Formula; Symmetry; System; Functional; Remark; Result; measured
HfPdNiAl; F-43m, #216; -; DFT-PBEsol; -; "reflectance at 589 nm 40.80 %; refractive index at 589 nm 3.150; extinction coefficient at 589 nm 2.016; refractive index at 193 nm 1.736; extinction coefficient at 193 nm 2.460"; -
WO3; Pm-3m; at 10 GPa; MN12-SX; doubtful; hole mass (harmonic mean over directions) 1.508 m_e; -
TiCr₂Co₉; P4/mmm, #123; -; MACE-MPA-0 (machine-learned potential); -; volume 11.2 Å³ per atom; -
TiPtNiMg; F-43m, #216; -; SevenNet-0 (machine-learned potential); -; volume 14.8 Å³ per atom; -
tin ditelluride; P6₃/mmc, #194; -; DFT-HSE06; -; calculated band gap 0.00 eV; -
TaNb₂Ni₂Al₇; Cm, #8; -; BEEF-vdW; -; volume 15.3 Å³ per atom; -
MnNiSn; F-43m; -; DFT-r2SCAN; -; lowest optical phonon at the zone centre (negative if imaginary) 180.3 cm⁻¹; -
BaLaBS₄; C2/m, #12; -; DFT-r2SCAN; -; formation energy -1.85 eV per atom; -
Zr₂TiMg₃; P4/mmm, #123; -; DFT-r2SCAN; -; volume 20.8 Å³ per atom; -
MnGa₂Al₆; P-62m, #189; -; DFT-PBEsol; -; lowest optical phonon at the zone centre (negative if imaginary) 86.81 cm⁻¹; -
HgSnBi₂; Fm-3m, #225; -; r2SCAN+SOC; -; density of states within about 0.4 eV of the Fermi level 0.570 states/eV per atom; -
SrGe₃Te₄; Pm, #6; fixed BaGe₃Te₄ cell; DFT-PBEsol; -; median energy of the optical transitions 1.822 eV; -
CsGaSe₂; Immm, #71; pressurized to 8 GPa; rMS-RPBEl; -; calculated band gap 2.13 eV; -
K₂NaTa₃O₉; P-3m1, #164; (0001) plane strained biaxially by -2.4%; DFT-r2SCAN; -; "energy relative to the unstrained cell 17.67 meV/atom; mean in-plane stress, positive in tension -9.244 GPa"; -
Sc3Au2Ga; P4/mmm; -; SevenNet-l3i5 (machine-learned potential); -; formation energy -0.76 eV per atom; -
vacancy-ordered double perovskite Cs2PtCl6; Fm-3m; +0.8% uniaxial strain along [110]; GW (G₀W₀@r2SCAN); -; calculated smallest direct gap 4.556 eV; unstrained Cs2PtCl6 (Fm-3m): optical gap 2.16 eV (powder)